Computed values

Compound	Symmetry	System	expt.	Functional	Remark	Result
La2Pt4AgGa3	P-4m2	-	-	optB88-vdW	-	density of states N(E) averaged over approximately E_F ± 0.4 eV 0.538 states/eV per atom
Sc2Ge3Te6	Cm	Se-on-Te substitution (Se_Te) (site 3 of 6), site fraction 1/18	-	DFT-LDA	-	density of states N(E) averaged over approximately E_F ± 0.4 eV 0.223 states/eV per atom
intermetallic Sr2CaPd4In3	P-4m2	-	-	HSE06 hybrid DFT	-	density of states N(E) averaged over approximately E_F ± 0.4 eV 0.453 states/eV per atom
lead dioxide	Pnma	Na-on-Pb substitution (Na_Pb), site fraction 1/8	-	HSE06 hybrid DFT	doubtful: the cell isn't fully relaxed	density of states N(E) averaged over approximately E_F ± 0.4 eV 0.346 states/eV per atom
Pd4Au7	P-1	-	-	r2SCAN meta-GGA	-	density of states N(E) averaged over approximately E_F ± 0.4 eV 0.412 states/eV per atom
NbSn2S4Se2	C2/m	neutral Se-site vacancy (V_Se), 27-atom simulation cell	-	optB88-vdW	-	density of states N(E) averaged over approximately E_F ± 0.4 eV 0.310 states/eV per atom
barium zirconium molybdenum oxide (Ba2ZrMoO6)	I4/mmm	neutral O-site vacancy (V_O), 30-atom simulation cell	-	DFT (PBEsol)	doubtful	density of states N(E) averaged over approximately E_F ± 0.4 eV 0.347 states/eV per atom; spin polarization P close to the Fermi level 15.38 %; net spin magnetisation per cell 2.152 Bohr magnetons; highest spin magnetic moment among all atomic sites 0.994 Bohr magnetons
intermetallic Sr2PdAg	P2_1/m	-	-	r2SCAN meta-GGA	-	density of states N(E) averaged over approximately E_F ± 0.4 eV 0.454 states/eV per atom
barium gold germanide (BaAuGe)	P2_13	-	-	r²SCAN+SOC	-	density of states N(E) averaged over approximately E_F ± 0.4 eV 0.460 states/eV per atom
Ti3Se5	P-1	-	-	r²SCAN+SOC	-	density of states N(E) averaged over approximately E_F ± 0.4 eV 0.596 states/eV per atom
yttrium tetraboride	P4/mbm	-	-	TM	-	density of states N(E) averaged over approximately E_F ± 0.4 eV 0.117 states/eV per atom
MnNi2Al4	R-3m	Cu substituting for Ni, 1 in 8	-	HSE06 hybrid DFT	-	density of states N(E) averaged over approximately E_F ± 0.4 eV 0.243 states/eV per atom; spin polarization P close to the Fermi level 9.42 %; net spin magnetisation per cell 14.99 Bohr magnetons; highest spin magnetic moment among all atomic sites 3.732 Bohr magnetons
indium bismuthide	P4/nmm	Re-on-In substitution (Re_In), 25% Re substitution	-	HSE03	-	density of states N(E) averaged over approximately E_F ± 0.4 eV 0.535 states/eV per atom
intermetallic Ag4Zn3	I4/mmm	neutral antisite Ag on the Zn sublattice (Ag_Zn) (next to 4 Ag and 8 Zn), 35-atom simulation cell	-	HSE06 hybrid DFT	doubtful	density of states N(E) averaged over approximately E_F ± 0.4 eV 0.243 states/eV per atom
scandium platinum carbide (Sc3PtC)	Imma	neutral antisite Sc on the Pt sublattice (Sc_Pt), 30-atom simulation cell	-	r2SCAN meta-GGA	-	density of states N(E) averaged over approximately E_F ± 0.4 eV 0.745 states/eV per atom
intermetallic AuCuIn	I4mm	-	-	MS-PBEl	-	density of states N(E) averaged over approximately E_F ± 0.4 eV 0.294 states/eV per atom
Hf5TaC2	P3m1	-	-	r2SCAN meta-GGA	-	density of states N(E) averaged over approximately E_F ± 0.4 eV 0.696 states/eV per atom
intermetallic UCoGa5	P4/mmm	-	-	DFT-LDA	-	density of states N(E) averaged over approximately E_F ± 0.4 eV 0.895 states/eV per atom
intermetallic Sr3Ir4Sn4	I-42m	-	-	DFT (PBEsol)	-	density of states N(E) averaged over approximately E_F ± 0.4 eV 0.481 states/eV per atom
Hf5C3Sn2	C2/m	P substituting for C (site 2 of 2), 1 in 9	-	DFT (PBEsol)	-	density of states N(E) averaged over approximately E_F ± 0.4 eV 0.312 states/eV per atom
nickel aluminum germanide (Ni5Al2Ge)	C2/m	-	-	HSE06 hybrid DFT	-	density of states N(E) averaged over approximately E_F ± 0.4 eV 0.337 states/eV per atom
MAX-phase Ti2AlN	-	Si-on-Al substitution (Si_Al), 25% Si substitution	-	WC	-	density of states N(E) averaged over approximately E_F ± 0.4 eV 0.448 states/eV per atom
intermetallic TaNbMoCr	F-43m	vanadium-on-Mo substitution, site fraction 1/8	-	DFT (PBEsol)	-	density of states N(E) averaged over approximately E_F ± 0.4 eV 0.945 states/eV per atom
intermetallic Mg2HfIn	P4/mmm	neutral In interstitial (In_i), 32-atom simulation cell	-	r2SCAN meta-GGA	-	density of states N(E) averaged over approximately E_F ± 0.4 eV 0.359 states/eV per atom
intermetallic Pd2In3	P-3m1	Ti-on-In substitution (Ti_In) (11-fold site), 11.1% Ti substitution	-	DFT (PBEsol)	-	density of states N(E) averaged over approximately E_F ± 0.4 eV 0.412 states/eV per atom
ZrSnS3Se	P1	W-on-Sn substitution (W_Sn) (5-fold site), site fraction 1/4	-	rVV10	-	density of states N(E) averaged over approximately E_F ± 0.4 eV 0.167 states/eV per atom
La2Pd4As3P	P-4m2	neutral Pd-site vacancy (V_Pd) (site 3 of 3), 40-atom simulation cell	-	r²SCAN+D3(BJ)-ATM	-	density of states N(E) averaged over approximately E_F ± 0.4 eV 0.403 states/eV per atom
intermetallic MgHf5Ir6	C2/m	Pt-on-Ir substitution (Pt_Ir) (next to 6 Hf, 4 Ir and 2 Mg), site fraction 1/12	-	r²SCAN+rVV10	-	density of states N(E) averaged over approximately E_F ± 0.4 eV 0.526 states/eV per atom
molybdenum vanadium selenide (MoVSe4)	P-6m2	neutral antisite vanadium on the Mo sublattice, 24-atom simulation cell	-	DFT-LDA	-	density of states N(E) averaged over approximately E_F ± 0.4 eV 0.456 states/eV per atom; spin polarization P close to the Fermi level -10.12 %; net spin magnetisation per cell 3.533 Bohr magnetons; highest spin magnetic moment among all atomic sites 1.133 Bohr magnetons
niobium monoxide	Pm-3m	P-on-O substitution (P_O), 8.33% P substitution	-	OFR2	-	density of states N(E) averaged over approximately E_F ± 0.4 eV 0.383 states/eV per atom
FeAl	Pm-3m	-	ordered moment = 0 μB (for Fe)	vdW-DF	-	density of states N(E) averaged over approximately E_F ± 0.4 eV 1.201 states/eV per atom; spin polarization P close to the Fermi level -65.78 %; highest spin magnetic moment among all atomic sites 0.736 Bohr magnetons
calcium lanthanum selenide (Ca3La5Se8)	R-3m	neutral Ca-site vacancy (V_Ca), 32-atom simulation cell	-	DFT (PBEsol)	-	density of states N(E) averaged over approximately E_F ± 0.4 eV 0.430 states/eV per atom